[PBEsol] ordered Ga0.5Al0.5N (Pm), +1.2% equibiaxial strain in (010): computed E_g (direct) = 2.701 eV
[r2SCAN+D4] LuTlAsCl, two-dimensional crystal: average in-plane Young's modulus of the sheet = 55.54 N/m
[PBE] barium titanium oxide (BaTiO3) (Pm-3m), in the unit cell of SrTiO3: electron effective mass = 0.57 m₀; vs experimental value: unstrained BaTiO3 (P4mm): electron mass = 6.5 m_e
[r2SCAN] MgCdZnO3 (P3m1), -1% biaxial strain in the (11-20) plane: strain energy = 2.113 meV/atom, ⟨σ_∥⟩ (tension positive) = -3.048 GPa
[PBEsol] CoNiSi4 (C2/m), -3.6% uniaxial deformation along [100]: distance from Ni to its farthest first-shell neighbor = 2.335 Å, average Poisson strain = 1.031 %
[LDA] La (Im-3m), at 1 GPa: computed band gap = 0.00 eV; vs experimental value: La (γ, Im-3m) at ambient pressure: band gap = 0 eV (metallic, no gap)
[r2SCAN] Au2Ni3In2 (Cm) (remark: doubtful: it includes the strain energy of another functional's geometry): heat of formation = -0.03 eV atom⁻¹
[GFN1-xTB (tight binding)] W3ReS8 (Pmm2), +2.4% uniaxial strain along [001] (remark: doubtful: it relaxed to a cell whose proportions differ from the given one's by over 8%): computed band gap = 0.00 eV
[PBEsol] TiSSe, two-dimensional crystal, in the unit cell of HfSSe (remark: doubtful: the gap is so narrow that the bands may be inverted): hole conductivity effective mass (directional harmonic mean) = 0.109 m₀
[PET-OMAD-S (machine-learned potential)] zinc-blende AlP (F-43m), -0.8% uniaxial strain along [110]: V/N = 20.4 Å3/atom
[PBE] MgCd5S3Se3 (P3m1): cell parameter a = 4.269 Å, unit-cell parameter c = 20.86 Å, crystal density = 4.638 g/cm^3, mean nearest-neighbour distance = 2.583 Å
[r2SCAN] SnPtSSe3 (P3m1) (remark: doubtful: it includes the strain energy of another functional's geometry): heat of formation = -0.43 eV atom⁻¹
[PET-MAD-S 1.6 (machine-learned potential)] HfZrAs2P2 (Pm), +1.2% uniaxial deformation along [100]: strain energy = 1.269 meV/atom, uniaxial stress (tension positive) = 1.902 GPa
[SevenNet-l3i5 (machine-learned potential)] 211 MAX phase vanadium aluminium carbide, +1.2% uniaxial deformation along [11-20]: V/N = 12.1 Å3/atom
[PBEsol] lonsdaleite (carbon), at 2 GPa: V/N = 5.6 Å3/atom; vs experimental value: C (P63/mmc) at ambient pressure: volume = 5.56 Å³/atom (diffraction)
[GW (G0W0@LDA)] Mo2Se3Te (P3m1) (remark: doubtful): computed band gap = 0.58 eV; vs experimental value: Mo2Se3Te (alloy, P63/mmc): optical gap = 1.42 eV (1 layer, photoluminescence peak)